DFT results

We ran r2SCAN shifted to the HSE06 gap on K2HoNpO6 (Fm-3m, #225) (remark: 4f levels left out) and found that its refractive index in the long-wavelength limit is 2.02, its electronic part of the relative permittivity (εel) is 4.08, its n at 589 nm is 2.10, its Abbe's number is 17, its direct-transition absorption onset at α = 1 × 10⁴ cm⁻¹ is 3.92 eV and its calculated absorption edge offset above Eg is 0.84 eV.
We ran r2SCAN shifted to the HSE06 gap on norsethite barium magnesium carbonate (R-3c, #167) and found that its refractive index in the long-wavelength limit is 1.64, its electronic part of the relative permittivity (εel) is 2.70, its n at 589 nm is 1.66, its Δn (long-wavelength limit) is 0.161, its birefringence at 589 nm is 0.169 and its Abbe's number is 69. As measured, it has a refractive index of 1.694 (at 589 nm, in the basal plane, 298 K, immersion).
We ran r2SCAN shifted to the HSE06 gap on BaLa2O4 (Fd-3m, #227) and found that its refractive index in the long-wavelength limit is 1.90, its electronic part of the relative permittivity (εel) is 3.60, its n at 589 nm is 1.94, its Abbe's number is 33, its direct-transition absorption onset at α = 1 × 10⁴ cm⁻¹ is 5.04 eV and its calculated absorption edge offset above Eg is 0.20 eV.
We ran r2SCAN shifted to the HSE06 gap + SOC on Sr2Bi4Ti5O18 (P1, #1) and found that its refractive index in the long-wavelength limit is 2.31, its electronic part of the relative permittivity (εel) is 5.33, its n at 589 nm is 2.39, its Δn (long-wavelength limit) is 0.053, its birefringence at 589 nm is 0.061 and its Abbe's number is 22.
We ran r2SCAN shifted to the HSE06 gap on Cs3Sr2PuO6 (C2/m, #12) and found that its refractive index in the long-wavelength limit is 1.87, its electronic part of the relative permittivity (εel) is 3.49, its n at 589 nm is 1.90, its Δn (long-wavelength limit) is 0.033, its birefringence at 589 nm is 0.035 and its Abbe's number is 35.
When Rb2ZnSnCl6 (P1, #1) is calculated with r2SCAN+rVV10 shifted to the HSE06 gap, the refractive index in the long-wavelength limit is 1.78, the electronic part of the relative permittivity (εel) is 3.19, the n at 589 nm is 1.83, the Δn (long-wavelength limit) is 0.037, the birefringence at 589 nm is 0.048 and the Abbe's number is 23.
We ran r2SCAN+U shifted to the HSE06 gap on Ca3Cr2(SeO3)6 (R-3c, #167) and found that its refractive index in the long-wavelength limit is 1.87, its electronic part of the relative permittivity (εel) is 3.52, its n at 589 nm is 1.91, its Δn (long-wavelength limit) is 0.116, its birefringence at 589 nm is 0.124 and its Abbe's number is 36.
We ran r2SCAN+U shifted to the HSE06 gap on Ba5Co5O14 (C2) and found that its refractive index in the long-wavelength limit is 2.30, its electronic part of the relative permittivity (εel) is 5.29, its n at 589 nm is 2.51, its Δn (long-wavelength limit) is 0.137, its birefringence at 589 nm is 0.134 and its direct-transition absorption onset at α = 1 × 10⁴ cm⁻¹ is 2.62 eV.
We ran r2SCAN+rVV10 shifted to the HSE06 gap on RbAsBr4 (Cmcm, #63) and found that its refractive index in the long-wavelength limit is 2.70, its electronic part of the relative permittivity (εel) is 7.29, its n at 589 nm is 2.24, its Δn (long-wavelength limit) is 1.186, its birefringence at 589 nm is 0.077 and its direct-transition absorption onset at α = 1 × 10⁴ cm⁻¹ is 1.11 eV.
When NiFe2Ti3(PO4)6 (P1, #1) is calculated with r2SCAN+U shifted to the HSE06 gap, the refractive index in the long-wavelength limit is 1.86, the electronic part of the relative permittivity (εel) is 3.46, the n at 589 nm is 1.93, the Δn (long-wavelength limit) is 0.040, the birefringence at 589 nm is 0.064 and the direct-transition absorption onset at α = 1 × 10⁴ cm⁻¹ is 2.42 eV.
We ran r2SCAN+rVV10 shifted to the HSE06 gap on CuOsCl6 (C2/m) and found that its refractive index in the long-wavelength limit is 2.17, its electronic part of the relative permittivity (εel) is 4.70, its n at 589 nm is 2.29, its Δn (long-wavelength limit) is 0.186, its birefringence at 589 nm is 0.387 and its direct-transition absorption onset at α = 1 × 10⁴ cm⁻¹ is 1.76 eV.
We ran r2SCAN shifted to the HSE06 gap + SOC on CsYbI3 (Pnma) and found that its refractive index in the long-wavelength limit is 1.85, its electronic part of the relative permittivity (εel) is 3.40, its n at 589 nm is 1.90, its Δn (long-wavelength limit) is 0.009, its birefringence at 589 nm is 0.013 and its Abbe's number is 15.
When Mg3GeTe4 (I-42m, #121) is calculated with r2SCAN+rVV10 shifted to the HSE06 gap, the refractive index in the long-wavelength limit is 2.59, the electronic part of the relative permittivity (εel) is 6.73, the n at 589 nm is 3.15, the Δn (long-wavelength limit) is 0.044, the birefringence at 589 nm is 0.221 and the direct-transition absorption onset at α = 1 × 10⁴ cm⁻¹ is 2.22 eV.
When HgPoCl (C2/m) is calculated with r2SCAN shifted to the HSE06 gap + SOC, the refractive index in the long-wavelength limit is 3.46, the electronic part of the relative permittivity (εel) is 12.0, the n at 589 nm is 2.91, the Δn (long-wavelength limit) is 2.044, the birefringence at 589 nm is 1.024 and the direct-transition absorption onset at α = 1 × 10⁴ cm⁻¹ is 0.83 eV.
When C8H10Br3NO8Pb (P-1, #2) is calculated with r2SCAN+rVV10 shifted to the HSE06 gap, the refractive index in the long-wavelength limit is 1.83, the electronic part of the relative permittivity (εel) is 3.37, the n at 589 nm is 1.88, the Δn (long-wavelength limit) is 0.211, the birefringence at 589 nm is 0.247 and the Abbe's number is 23.
We ran r2SCAN shifted to the HSE06 gap on Ca2InO3F (P4/nmm, #129) and found that its refractive index in the long-wavelength limit is 1.78, its electronic part of the relative permittivity (εel) is 3.16, its n at 589 nm is 1.81, its Δn (long-wavelength limit) is 0.018, its birefringence at 589 nm is 0.016 and its Abbe's number is 36.
We ran r2SCAN shifted to the HSE06 gap on KYb(BH4)4 (C2/c, #15) and found that its refractive index in the long-wavelength limit is 1.47, its electronic part of the relative permittivity (εel) is 2.17, its n at 589 nm is 1.49, its Δn (long-wavelength limit) is 0.012, its birefringence at 589 nm is 0.013 and its Abbe's number is 62.
When Cs2NaAlCl6 (Fm-3m, #225) is calculated with r2SCAN+rVV10 shifted to the HSE06 gap, the refractive index in the long-wavelength limit is 1.71, the electronic part of the relative permittivity (εel) is 2.92, the n at 589 nm is 1.73, the Abbe's number is 51, the direct-transition absorption onset at α = 1 × 10⁴ cm⁻¹ is 5.96 eV and the calculated absorption edge offset above Eg is 0.38 eV.
When CuNi2(PO4)2 (P21/c) is calculated with r2SCAN+U shifted to the HSE06 gap, the refractive index in the long-wavelength limit is 1.76, the electronic part of the relative permittivity (εel) is 3.09, the n at 589 nm is 1.79, the Δn (long-wavelength limit) is 0.093, the birefringence at 589 nm is 0.108 and the Abbe's number is 37.
We ran r2SCAN+U+rVV10 shifted to the HSE06 gap on Rb2AgFeBr6 (Fm-3m) and found that its refractive index in the long-wavelength limit is 2.24, its electronic part of the relative permittivity (εel) is 5.02, its n at 589 nm is 3.06, its direct-transition absorption onset at α = 1 × 10⁴ cm⁻¹ is 2.17 eV, its calculated absorption edge offset above Eg is 0.66 eV and its direct-transition absorption onset at α = 10 × 10⁴ cm⁻¹ is 2.22 eV.
We ran r2SCAN+rVV10 shifted to the HSE06 gap on ordered In0.5Al0.5PS4 (P222, #16) and found that its refractive index in the long-wavelength limit is 2.07, its electronic part of the relative permittivity (εel) is 4.30, its n at 589 nm is 2.15, its Δn (long-wavelength limit) is 0.129, its birefringence at 589 nm is 0.137 and its Abbe's number is 21.
We ran r2SCAN shifted to the HSE06 gap + SOC on barium polonide (Fm-3m, #225) and found that its refractive index in the long-wavelength limit is 2.53, its electronic part of the relative permittivity (εel) is 6.41, its n at 589 nm is 3.01, its direct-transition absorption onset at α = 1 × 10⁴ cm⁻¹ is 1.87 eV, its calculated absorption edge offset above Eg is 0.53 eV and its direct-transition absorption onset at α = 10 × 10⁴ cm⁻¹ is 2.35 eV.
When LiB5O7(OH)2 (P21/c, #14) is calculated with r2SCAN shifted to the HSE06 gap, the refractive index in the long-wavelength limit is 1.51, the electronic part of the relative permittivity (εel) is 2.29, the n at 589 nm is 1.52, the Δn (long-wavelength limit) is 0.072, the birefringence at 589 nm is 0.074 and the Abbe's number is 84.
We ran r2SCAN shifted to the HSE06 gap on BaZn3In2O7 (P63mc, #186) and found that its refractive index in the long-wavelength limit is 1.96, its electronic part of the relative permittivity (εel) is 3.84, its n at 589 nm is 2.04, its Δn (long-wavelength limit) is 0.004, its birefringence at 589 nm is 0.002 and its direct-transition absorption onset at α = 1 × 10⁴ cm⁻¹ is 2.73 eV.
When Ac2Te2S (Cmc21, #36) is calculated with r2SCAN+rVV10 shifted to the HSE06 gap, the refractive index in the long-wavelength limit is 2.60, the electronic part of the relative permittivity (εel) is 6.78, the n at 589 nm is 2.86, the Δn (long-wavelength limit) is 0.046, the birefringence at 589 nm is 0.084 and the direct-transition absorption onset at α = 1 × 10⁴ cm⁻¹ is 2.49 eV.
When Sc3GaS6 (Cmc21) is calculated with r2SCAN shifted to the HSE06 gap, the refractive index in the long-wavelength limit is 2.65, the electronic part of the relative permittivity (εel) is 7.00, the n at 589 nm is 2.85, the Δn (long-wavelength limit) is 0.055, the birefringence at 589 nm is 0.069 and the direct-transition absorption onset at α = 1 × 10⁴ cm⁻¹ is 2.82 eV.
We ran r2SCAN shifted to the HSE06 gap on KMoTeO6 (P-31c, #163) and found that its refractive index in the long-wavelength limit is 2.10, its electronic part of the relative permittivity (εel) is 4.42, its n at 589 nm is 2.91, its Δn (long-wavelength limit) is 0.457, its birefringence at 589 nm is 1.454 and its direct-transition absorption onset at α = 1 × 10⁴ cm⁻¹ is 2.11 eV.
We ran r2SCAN shifted to the HSE06 gap + SOC on NaSrBiCl6 (P-31c, #163) and found that its refractive index in the long-wavelength limit is 1.86, its electronic part of the relative permittivity (εel) is 3.46, its n at 589 nm is 1.93, its Δn (long-wavelength limit) is 0.039, its birefringence at 589 nm is 0.042 and its Abbe's number is 17.
We ran r2SCAN shifted to the HSE06 gap on RbRhH4 (P-1, #2) and found that its refractive index in the long-wavelength limit is 2.06, its electronic part of the relative permittivity (εel) is 4.24, its n at 589 nm is 2.32, its Δn (long-wavelength limit) is 0.629, its birefringence at 589 nm is 1.147 and its direct-transition absorption onset at α = 1 × 10⁴ cm⁻¹ is 2.49 eV.
When ordered Rb0.5Na0.5HgBr3 (R-3, #148) is calculated with r2SCAN+rVV10 shifted to the HSE06 gap, the refractive index in the long-wavelength limit is 1.86, the electronic part of the relative permittivity (εel) is 3.46, the n at 589 nm is 1.93, the Δn (long-wavelength limit) is 0.030, the birefringence at 589 nm is 0.041 and the Abbe's number is 17.
When C7H11KO9S (P-1, #2) is calculated with r2SCAN+rVV10 shifted to the HSE06 gap, the refractive index in the long-wavelength limit is 1.68, the electronic part of the relative permittivity (εel) is 2.82, the n at 589 nm is 1.72, the Δn (long-wavelength limit) is 0.288, the birefringence at 589 nm is 0.328 and the Abbe's number is 24.
We ran r2SCAN shifted to the HSE06 gap on Sr3ZnGe2O8 (P-3m1) and found that its refractive index in the long-wavelength limit is 1.81, its electronic part of the relative permittivity (εel) is 3.27, its n at 589 nm is 1.83, its Δn (long-wavelength limit) is 0.059, its birefringence at 589 nm is 0.061 and its Abbe's number is 47.